* Be2Ge3O8 (Pmn21, No. 31), temperature: 300: r2SCAN phonon thermal conductivity κ_ph in the direction where it is highest, from the Boltzmann equation with r2SCAN at room temperature 27.78 W/m·K, mean κ_lat at room temperature with no phonon–isotope scattering (r2SCAN phonon BTE) 18.26 W/m·K, proportion of heat-carrying phonon scattering due to four-phonon interactions in an r2SCAN BTE calculation at room temperature 5.0 %, thermal-conductivity-weighted median phonon mean free path at room temperature from r2SCAN BTE calculations 49.8 nm, a-axis lattice thermal conductivity at room temperature (r2SCAN, phonon BTE) 27.78 W/m·K, b-axis lattice thermal conductivity at room temperature from the Boltzmann transport equation with r2SCAN 9.61 W/m·K
* SnBi2Sb2(01-15) slab (P3m1, No. 156): r²SCAN+rVV10 surface energy 0.46 J/m2
* Li2PtSi3(20-23) slab (P63/mmc, No. 194): r2SCAN surface energy 1.12 J/m2
* Ti3TaFe8AlSi3 (Pm-3m, No. 221): r2SCAN density 7.88 g cm⁻³, formation energy ΔE_cp relative to the most competing phases 32 meV atom⁻¹, cohesive energy of the solid 5.24 eV atom⁻¹
* SiSF8 (P1): r²SCAN+rVV10 net magnetization 0.00 Bohr magnetons per atom
* Ge3N4(010) slab (Pmn21, No. 31): r2SCAN ionization energy 6.54 eV
* TiTa3O6 (R-3, No. 148), no spin: HSE06 mean atomic volume 13.0 Å³ per atom
* ZrRuRhAl (F-43m, No. 216), gap: HSE06, wavelength: 365, period: 100, width: 28, height: 150: Meep, on r²SCAN polarization extinction ratio (PER) of the wire grid at 365 nm 59.8 dB, WGP transmittance at 365 nm 63 %
* Zr2Nb2In (I4/mmm): r2SCAN mean atomic volume 20.7 Å³ per atom
* Zr6In2N (Fm-3m, No. 225): r2SCAN (remark: the magnetic order is undecided) net magnetization 0.11 Bohr magnetons per atom
* Ta2B (I4/m, No. 87): r2SCAN density 15.20 g cm⁻³, cohesive energy of the solid 7.96 eV atom⁻¹, density of states at the Fermi energy 0.449 per eV per atom; vs experiment: Ta2B (tetragonal, I4/mcm): density = 15.2 g/cm³
* GdScO3 (R3c), temperature: 300: Boltzmann equation in PET-OMat, on a structure that the potential relaxed and DFT didn't fractional contribution of the wave-like channel to κ_ph at room temperature from the BTE using a machine-learning potential (MLP) 5.43 %, relative contribution of four-phonon processes to the scattering of heat-carrying modes at room temperature, from the Boltzmann transport equation with a machine-learned potential 4.9 %, Λ_50 at room temperature (phonon BTE, MLIP) 85.7 nm, phonon thermal conductivity along a at room temperature from the BTE with MLIP force constants 7.66 W/m·K, bb component of the lattice thermal conductivity tensor at room temperature (BTE with MLIP force constants) 7.66 W/m·K, c-axis lattice thermal conductivity at room temperature from the Boltzmann transport equation with a machine-learned potential 7.16 W/m·K; vs experiment: GdScO3 (Pnma): thermal conductivity = 3.5 W/(m K) (350 K, 3-omega)